Q: What does PBEsol give for orthorhombic AlCoSi (space group Pnma, #62)?
A: The density of states within about 0.4 eV of the Fermi level is 0.465 states/eV per atom.

Task: estimate the r²SCAN result for tetragonal GaAlPt$_{10}$As$_{2}$ (space group I4/mmm, #139) (keeping the Ni$_{10}$AlGaAs$_{2}$ lattice).
Answer: density of states within about 0.4 eV of the Fermi level 0.116 states/eV per atom

Task: estimate the r2SCAN+SOC result for tetragonal Ag$_{4}$HfSc$_{3}$ (space group I4/mmm, #139) (ordered I4/mmm structure with 42% unlike-atom pairs).
Answer: density of states within about 0.4 eV of the Fermi level 0.953 states/eV per atom

Q: What does HSE12 give for monoclinic purple tungsten oxide (biaxial ε$_{∥}$ = +1.5%, (001) plane)?
A: The density of states within about 0.4 eV of the Fermi level is 0.142 states/eV per atom, the energy relative to the unstrained cell is 9.194 meV/atom and the mean in-plane stress, positive in tension is 7.450 GPa.

Q: What does PBEsol give for monoclinic Cu$_{8}$PtMn$_{2}$ (space group C2/m, #12) (remark: not the ground state)?
A: The density of states within about 0.4 eV of the Fermi level is 0.501 states/eV per atom, the spin polarisation near the Fermi level is -33.29 % and the largest spin moment on one atom is 3.465 μB.

Q: What does r²SCAN give for trigonal Ga$_{2}$Fe$_{2}$O$_{5}$ (space group P-3m1, #164) (AFM, alternating (11-20) planes)?
A: The density of states within about 0.4 eV of the Fermi level is 0.256 states/eV per atom and the largest spin moment on one atom is 3.614 μB.

Q: What does N12 give for NiAgCu12Ge2 (space group Imm2)?
A: The density of states within about 0.4 eV of the Fermi level is 0.318 states/eV per atom.

Q: What does r2SCAN+rVV10 give for W2Re2S7Se (space group P3m1) (at 2 GPa)?
A: The density of states within about 0.4 eV of the Fermi level is 0.451 states/eV per atom.

Q: What does HSE06 give for PrAg7O12 (space group Im-3)?
A: The density of states within about 0.4 eV of the Fermi level is 0.208 states/eV per atom.

Q: What does LDA+SOC give for tetragonal Al$_{9}$NiRu$_{2}$Ta$_{4}$ (space group P4mm, #99)?
A: The density of states within about 0.4 eV of the Fermi level is 0.679 states/eV per atom.

Task: estimate the r²SCAN result for Cd4LaZn (space group Pmma) (on the lattice of Mg4LaZn).
Answer: density of states within about 0.4 eV of the Fermi level 0.372 states/eV per atom

Q: What does WC give for tetragonal Sn$_{2}$Co$_{4}$CuMn (space group P4/mmm, #123) (biaxial ε$_{∥}$ = +1.5%, (001) plane)?
A: The density of states within about 0.4 eV of the Fermi level is 0.893 states/eV per atom, the spin polarisation near the Fermi level is -13.81 % and the largest spin moment on one atom is 3.025 μB.

Q: What does r2SCAN+SOC give for Au8Zn3 (space group C2/m)?
A: The density of states within about 0.4 eV of the Fermi level is 0.255 states/eV per atom.

Task: estimate the r²SCAN result for monoclinic InAg$_{6}$Ni$_{3}$Sb (space group Cm, #8) (+1% uniaxial strain parallel to [010]).
Answer: density of states within about 0.4 eV of the Fermi level 0.491 states/eV per atom

Q: What does HSE06 give for cubic Zn$_{12}$Mo (space group Im-3, #204)?
A: The density of states within about 0.4 eV of the Fermi level is 0.240 states/eV per atom.

Q: What does HSE06 give for monoclinic Au$_{4}$V (space group C2/m, #12)?
A: The density of states within about 0.4 eV of the Fermi level is 0.229 states/eV per atom and the largest spin moment on one atom is 2.564 μB.
When Au4V (I4/m) is measured, the ordered moment is 1 μB (for V, pulsed-field magnetization).